Calculated properties

According to OFR2, Pb2PtLaSi (I4mm, tetragonal) (uniaxially strained by +2.4% along [110]) has a density of states within about 0.2 eV of the Fermi level of 0.306 states/eV per atom.
According to DFT-LDA, Al4Ag2PtIr (P4mm, tetragonal) (uniaxially strained by +3% along [100]) has a density of states within about 0.2 eV of the Fermi level of 0.319 states/eV per atom.
According to r²SCAN+SOC, ZnPd3Sr2Ge4 (P-4m2, tetragonal) (uniaxially strained by -1% along [001]) has a density of states within about 0.2 eV of the Fermi level of 0.412 states/eV per atom, an energy relative to the unstrained cell of 0.313 meV/atom and a uniaxial stress, positive in tension of -0.743 GPa.
According to DFT-LDA, Cu3V (P63/mmc, hexagonal) (remark: not the ground state) has a density of states within about 0.2 eV of the Fermi level of 1.044 states/eV per atom, a spin polarisation near the Fermi level of -3.89 % and a largest spin moment on one atom of 0.786 μB.
According to GGA-PBEsol, Ge3Sn4C3 (R3m, rhombohedral) (at a pressure of 5 GPa) has a density of states within about 0.2 eV of the Fermi level of 0.280 states/eV per atom.
In the lab, unstrained AlFe (Pm-3m) shows an ordered moment of 0 μB (for Fe). At the r²SCAN+SOC level, AlFe (Pm-3m, cubic) (+4.5% [001]/[110] shear strain) shows a density of states within about 0.2 eV of the Fermi level of 0.945 states/eV per atom, a largest spin moment on one atom of 0.916 μB and a largest orbital moment on one atom, in size of 0.047 μB.
At the LDA (VWN) level, Fe4ReV (F-43m, cubic) shows a density of states within about 0.2 eV of the Fermi level of 1.651 states/eV per atom, a spin polarisation near the Fermi level of 7.01 % and a largest spin moment on one atom of 1.239 μB.
At the optPBE-vdW level, Ge9Sn (I-4, tetragonal) (+1.6% (001) biaxial strain, out-of-plane dimension fixed) shows a density of states within about 0.2 eV of the Fermi level of 0.042 states/eV per atom, an energy relative to the unstrained cell of 4.443 meV/atom and a mean in-plane stress, positive in tension of 1.853 GPa.
At the DFT-LDA level, PtGe2SeTe2 (Imm2, orthorhombic) shows a density of states within about 0.2 eV of the Fermi level of 0.282 states/eV per atom.
At the DFT-LDA level, Sr6ZnGa (Cmmm) shows a density of states within about 0.2 eV of the Fermi level of 0.684 states/eV per atom.
At the MVS level, GaScHf6N (F-43m, cubic) shows a density of states within about 0.2 eV of the Fermi level of 1.058 states/eV per atom.
At the r²SCAN level, Au2InSb (P4/mmm, tetragonal) (uniaxially strained by +0.5% along [100]) shows a density of states within about 0.2 eV of the Fermi level of 0.372 states/eV per atom and a mean Fermi velocity of 11.11 10⁵ m/s.
According to DFT-LDA, Ga2Ni4YLa (P-6m2, hexagonal) (+3.6% (0001) biaxial strain, out-of-plane dimension fixed) has a density of states within about 0.2 eV of the Fermi level of 0.632 states/eV per atom, an energy relative to the unstrained cell of 35.36 meV/atom and a mean in-plane stress, positive in tension of 9.090 GPa.
At the GGA-PBEsol level, GaCo2YCa (Imm2, orthorhombic) shows a density of states within about 0.2 eV of the Fermi level of 0.861 states/eV per atom, a shear modulus (Hill average) of 36.88 GPa, a Young's modulus (Hill average) of 97.27 GPa, a Poisson's ratio (Hill average) of 0.319, a longitudinal speed of sound in a polycrystal of 4.843 km/s and a transverse speed of sound in a polycrystal of 2.498 km/s.
At the HSE level, Pd5Re (Cmmm, orthorhombic) (biaxially strained by -1.2% in the (001) plane) shows a density of states within about 0.2 eV of the Fermi level of 0.629 states/eV per atom, an energy relative to the unstrained cell of 3.942 meV/atom and a mean in-plane stress, positive in tension of -3.759 GPa.
According to GGA-PBEsol, Al2B3N3P2 (I-4m2, tetragonal) has a density of states within about 0.2 eV of the Fermi level of 0.198 states/eV per atom.
At the GGA-PBEsol level, V2W5 (I4/mmm, tetragonal) shows a density of states within about 0.2 eV of the Fermi level of 0.501 states/eV per atom.
At the WC level, Ru2Sc4Li (R-3m, rhombohedral) shows a density of states within about 0.2 eV of the Fermi level of 0.691 states/eV per atom.
At the MS2 level, Mn2Ge (P63/mmc, hexagonal) (biaxially strained by +2.25% in the (0001) plane) shows a density of states within about 0.2 eV of the Fermi level of 0.536 states/eV per atom, a spin polarisation near the Fermi level of -24.70 % and a largest spin moment on one atom of 2.863 μB.
At the HSE level, Ta5ZrC4 (P3m1, trigonal) shows a density of states within about 0.2 eV of the Fermi level of 0.457 states/eV per atom.
According to TM, FeGe2SeTe2 (Immm) (remark: not the ground state) has a density of states within about 0.2 eV of the Fermi level of 0.476 states/eV per atom, a spin polarisation near the Fermi level of -31.89 % and a largest spin moment on one atom of 3.128 μB.
At the r²SCAN+rVV10 level, Al3Ag3Co2 (P4/mmm, tetragonal) (at a pressure of 2.5 GPa) shows a density of states within about 0.2 eV of the Fermi level of 0.355 states/eV per atom, a spin polarisation near the Fermi level of -16.63 % and a largest spin moment on one atom of 1.175 μB.
At the MS-PBEl level, Ta8W (I4/mmm) shows a density of states within about 0.2 eV of the Fermi level of 1.201 states/eV per atom.
According to GGA-PBEsol, Zr3Mg5 (I4/mmm, tetragonal) (biaxially strained by -3% in the (001) plane) has a density of states within about 0.2 eV of the Fermi level of 0.887 states/eV per atom, an energy relative to the unstrained cell of 9.344 meV/atom and a mean in-plane stress, positive in tension of -2.644 GPa.